[GFN1-xTB (tight binding)] Pb6CdSTe6 (space group R3m): volume = 29.0 Å³ per atom
[r²SCAN] monoclinic Y2Si2S7 (space group No. 12): volume = 24.4 Å³ per atom
[r²SCAN+SOC] cubic Ti3Al (trititanium aluminide) (space group No. 223): volume = 16.7 Å³ per atom [measured: Ti3Al (P63/mmc): volume 16.72 Å³/atom (300 K, diffraction)]
[PBEsol] hexagonal Mn4C2PSe (space group No. 187): volume = 10.6 Å³ per atom
[PBEsol] tetragonal Zr-V-Ag compound Zr2VAg (space group No. 123): volume = 18.5 Å³ per atom
[PET-MAD-S 1.6 (machine-learned potential)] orthorhombic tantalum niobium nitride (TaNbN2) (space group No. 44), +2.4% biaxial strain in the (001) plane: volume = 11.2 Å³ per atom
[rVV10] monoclinic C16H8Br8GaS4Se8 (space group No. 15), +1% uniaxial strain along [001]: volume = 18.8 Å³ per atom [measured: unstrained C16H8Br8GaS4Se8 (C2/c): volume 19.03 Å³/atom (293 K, diffraction)]
[r²SCAN] cubic Pb2SeTe (space group No. 227): volume = 32.1 Å³ per atom